{"formula": "cubic BiAuCa2", "sg": "Fm-3m, No. 225", "xc": "PBE", "V/N [Å^3/atom]": 27.6}
{"formula": "tetragonal Cu3Ti2", "sg": "I4/mmm, No. 139", "xc": "r2SCAN", "V/N [Å^3/atom]": 13.6, "experimental value": "volume 13.77 Å³/atom (diffraction)"}